## rhombohedral IrK2O7Pr2 in R-3c
r2SCAN meta-GGA results
atomic volume: 15.0 A^3/atom

## K3Sb7O9S3 in P63
r2SCAN meta-GGA results
atomic volume: 23.2 A^3/atom

## Ba4SnBi4 in P42/nmc
r²SCAN+rVV10 results
atomic volume: 42.9 A^3/atom

## orthorhombic CaPtSi2 in Cmcm
r2SCAN meta-GGA results
atomic volume: 18.1 A^3/atom

## Fe3TiSb2(PO4)6 in P1
r²SCAN+U results
atomic volume: 13.2 A^3/atom

## orthorhombic MgO4V2 in Pbcm
r²SCAN+U results
atomic volume: 9.7 A^3/atom
experimental value: MgO4V2 (Fd-3m): volume = 10.66 Å³/atom (diffraction)

## rhombohedral HgK2O6Se2 in R-3m
r2SCAN meta-GGA results
atomic volume: 16.5 A^3/atom

## monoclinic Co3FeIr in C2/m
r2SCAN meta-GGA results
atomic volume: 12.0 A^3/atom

## Y6AsP2Se3 in C2/m
r2SCAN meta-GGA results
atomic volume: 23.8 A^3/atom

## triclinic C14H13N3O4S in P-1
r²SCAN+rVV10 results
atomic volume: 9.4 A^3/atom

## rhombohedral H8K5Rb3 in R-3m
r2SCAN meta-GGA results
atomic volume: 24.3 A^3/atom

## triclinic C16H24N2NiO14S2 in P-1
r²SCAN+rVV10 results
atomic volume: 9.3 A^3/atom